DFT results

monoclinic HfO2 (P21/c), -3% uniaxial strain along [001] by HSE06@PBE => computed minimum direct band gap 6.188 eV; vs experimental value: unstrained HfO2 (monoclinic, P21/c): smallest direct gap = 5.61 eV (powder, 300 K, diffuse reflectance)
rhombohedral La2YAlO6 (R-3, #148), on the lattice of La2ScAlO6 by HSE06 => computed minimum direct band gap 6.461 eV
GaInSb2Te6, sheet by HSE06+D3(BJ) (remark: doubtful: the step to a band edge, which was taken from another method's bands, may not hold here) => computed minimum direct band gap 0.720 eV
CaPbTi2O6 (I4mm) by PBE+U => computed minimum direct band gap 2.703 eV
trigonal MgZnSSe (P3m1, #156) by LDA => computed minimum direct band gap 1.729 eV
monoclinic YScTa2O8 (P2, #3) by GW (G₀W₀@PBEsol) => computed minimum direct band gap 6.084 eV
tetragonal HfTiO4 (P-4m2, #115), at 20 GPa by GW (G₀W₀@PBE) => computed minimum direct band gap 4.117 eV
M'-type YTaO4 by GW (G₀W₀@PBEsol) => computed minimum direct band gap 6.277 eV; vs experimental value: YTaO4 (C2/c): optical gap = 5.0 eV (single crystal, absorption edge from Tauc plots of polarized transmittance)
Al2AsSb (R3m), -0.5% biaxial strain in the (0001) plane by LDA => computed minimum direct band gap 0.422 eV
tetragonal MgZnO2 (P-4m2, #115) by HSE06@PBE => computed minimum direct band gap 3.599 eV; vs experimental value: MgZnO2 (alloy, P63mc): band gap = 4.5 eV (film)
tetragonal CaLiBi (P4/nmm, #129) by HSE06 => computed minimum direct band gap 1.337 eV
tetragonal Ba2ZrTiO6 (P4/mmm, #123), +2.4% biaxial strain in the (001) plane by WC => computed minimum direct band gap 2.277 eV